Computed values

PBE+D3 run on HgTe in P6_3mc, #186 (remark: without LO-TO splitting) finished: top optical phonon = 136 cm⁻¹ [lab value: HgTe (zinc blende, F-43m): highest zone-centre phonon = 116 cm⁻¹ (film, 1.5 K, resonant Raman scattering)]
DFT-PBEsol run on CsCuO2 in Cmcm, +1.5% biaxial strain in the (001) plane (remark: without LO-TO splitting) finished: top optical phonon = 655 cm⁻¹
PET-MAD-S 1.6 (machine-learned potential) run on Hf4Zr3C3N4 in I4mm, #107 (remark: without LO-TO splitting) finished: top optical phonon = 582 cm⁻¹
PET-OMat-S (machine-learned potential) run on CrB-type CaSi in Cmcm, #63, at 6 GPa (remark: without LO-TO splitting) finished: top optical phonon = 424 cm⁻¹ [lab value: CaSi (Cmcm): highest zone-centre phonon = 355.9 cm⁻¹ (film, micro-Raman at room temperature)]